When the intermetallic MgHf4Zn5 (110) surface (#123) (9.1 Å slab) is calculated with r2SCAN meta-GGA, the γ_surf is 1.65 J m⁻².
When BiGeSbSe4 (#6) is calculated with rev-vdW-DF2, the enthalpy of formation is -0.29 eV atom⁻¹.
We ran DFT (PBEsol) on Ta2Ru3 (I4/mmm) and found that its volume per atom is 15.3 Å³ per atom.
We ran r2SCAN meta-GGA on the (100) surface of CaCuSn (P4/nmm) (11.1 Å film) and found that its electronic density of states near the Fermi level (within about 0.2 eV) is 0.344 states/eV per atom.
As measured, NbO4Y (C2/c) has a band gap of 4.4 eV (transmittance). We ran r²SCAN+D3(BJ) on monoclinic NbO4Y and found that its calculated largest eigenvalue gap in the neighborhood of the Fermi level is 4.127 eV and its calculated HOMO-LUMO energy gap ΔE_HL is 4.127 eV.
We ran DFT (PBEsol) on AsIn4PSb2 (#38) and found that its calculated HOMO-LUMO energy gap ΔE_HL is 0.000 eV.
When an ultrathin sheet of BrClCo2Te2 (#25) (1L nanosheet) is calculated with HISS, the calculated VBM–CBM gap is 0.00 eV.
We ran r²SCAN+D3(BJ) on an ultrathin sheet of Ga2SeTe (#12) (number of layers: 3) and found that its cleavage energy E_cl is 0.26 J m⁻².
When I2Se2Zr (#2) is calculated with PET-OMat-S+D3(BJ) (machine-learned potential), the incompressibility is 20 GPa.
We ran optB88-vdW on the intermetallic CaPdAuAg (100) surface (#119) (8.3 Å slab) and found that its workfunction is 3.22 eV.
We ran r2SCAN meta-GGA on a substitutional Te impurity at the P site in BiPSr2Zn (#36) (16.7% Te-doped) and found that its a-axis lattice constant is 4.561 angstrom, its b is 16.50 angstrom, its cell length c is 8.000 angstrom, its average distance from the dopant site to its 2 nearest neighbors is 2.991 angstrom and its relative variation of the volume per atom is 3.082 %.
When CdSe3TeZn3 (#156) is calculated with DFT-LDA (remark: doubtful: it includes the strain energy of another functional's geometry), the enthalpy of formation is -0.51 eV atom⁻¹.
We ran r2SCAN meta-GGA on the (100) facet of rubidium gold selenide RbAuSe (#63) (6.8 Å slab) and found that its γ_surf is 0.19 J m⁻².
When a substitutional Si impurity at the As site (4-fold site) in calcium silver copper arsenide Ca2AgCu4As3 (#21) (site fraction 1/9) is calculated with r2SCAN meta-GGA, the electronic density of states near the Fermi level (within about 0.4 eV) is 0.291 states/eV per atom.
We ran HISS on the (0001) facet of silver telluride Ag3Te (#194) (4.7 Å slab) and found that its CBM depth below vacuum is 3.78 eV.
When Ta2Co2Al (P4/mbm) is calculated with r2SCAN meta-GGA, the enthalpy of formation is -0.24 eV atom⁻¹.
We ran DFT-LDA on CGeSi (#119) and found that its electronic density of states near the Fermi level (within about 0.4 eV) is 0.135 states/eV per atom.
We ran PBEsol+U on a substitutional Fe impurity at the Mg site in magnesium gold fluoride MgAuF5 (#2) (site fraction 1/4) and found that its total magnetization of the cell is 4 μ_B and its highest spin moment of any atom is 4.259 μ_B.
We ran optB88-vdW on a (11-20)-cut slab of intermetallic PdAgSn2 (slab thickness of about 10 Å) and found that its electronic density of states near the Fermi level (within about 0.2 eV) is 0.435 states/eV per atom.
When a substitutional vanadium impurity at the Ta site in tantalum rhodium silicide TaRhSi (#62) (site fraction 1/8) is calculated with DFT (PBEsol), the energy of substitution is 0.60 eV.
We ran mBEEF on Ag substituting for Al (site 3 of 4) in NbMoCoAl9 (P312) (1 in 27) and found that its electronic density of states near the Fermi level (within about 0.4 eV) is 0.612 states/eV per atom.
When intermetallic FeIrPt6 (#139) is calculated with DFT-LDA (remark: doubtful: it includes the strain energy of another functional's geometry), the enthalpy of formation is -0.07 eV atom⁻¹.
We ran SG4 on a substitutional As impurity at the Sb site in CSbTi6 (#148) (site fraction 1/4) and found that its electronic density of states near the Fermi level (within about 0.4 eV) is 0.845 states/eV per atom.
When a sheet of CuAs2Se (P3m1) (1 layer) is calculated with r²SCAN+D3(BJ), the average distance from each atom to its closest neighbor is 2.359 angstrom, the vertical distance between the top and bottom atoms is 4.362 angstrom and the a-axis lattice constant is 3.750 angstrom.